First-principles data

CaO<sub>6</sub>PbTi<sub>2</sub> (Pmm2) by DFT (PBEsol) (remark: doubtful) → mean electron effective mass 0.81 m_e
Al<sub>2</sub>In<sub>4</sub>P<sub>3</sub>Sb<sub>3</sub> (P3m1) by PET-OMAD-S (machine-learned potential) → volume 28.0 Å³/atom
C15 CaPd2 (Fd-3m) by WC+U → density of states within about 0.2 eV of the Fermi level 0.560 states/eV per atom
NbVP2 (Imm2), -1.5% biaxial strain in the (001) plane by DFT (PBEsol) → mean Fermi velocity 2.630 10⁵ m/s
Rh (Fm-3m), at 7.5 GPa by DFT (PBEsol) → lattice constant a 3.749 Å, density 12.97 g/cm³, mean distance to the nearest neighbour 2.651 Å, shortest distance from Rh to its first shell of neighbours 2.651 Å, longest distance from Rh to its first shell of neighbours 2.651 Å, change in volume -2.355 %; vs experiment: Rh (Fm-3m) at ambient pressure: density 12.44 g/cm³ (298 K); Rh (fcc, Fm-3m) at ambient pressure: a = 3.803 Å
purple plague (Al<sub>2</sub>Au), at the lattice parameters of AuGa<sub>2</sub> by optB88-vdW → bulk modulus 67 GPa
alpha-quartz SiO2 (P3121), -3% biaxial strain in the (0001) plane by DFT (PBEsol) → lowest optical phonon at the zone centre (negative if imaginary) 130.8 cm⁻¹, mean electronic relative permittivity 2.562, long-wavelength refractive index (mean over directions) 1.601, birefringence (extraordinary less ordinary index) 0.022; vs experiment: unstrained SiO2 (quartz (amethyst), P3121): size of the birefringence 0.009 (single crystal); unstrained SiO2 (quartz, P3121): refractive index 1.553 (at 589.3 nm, 293 K); unstrained SiO2 (α-quartz, P3121): electronic permittivity 2.4
MnNaO<sub>4</sub>Si (Pnma) by DFT (r2SCAN) → calculated gap between filled and empty bands at the mesh's k-points, which can be wider than the band gap (0 if under 0.1 eV) 0.22 eV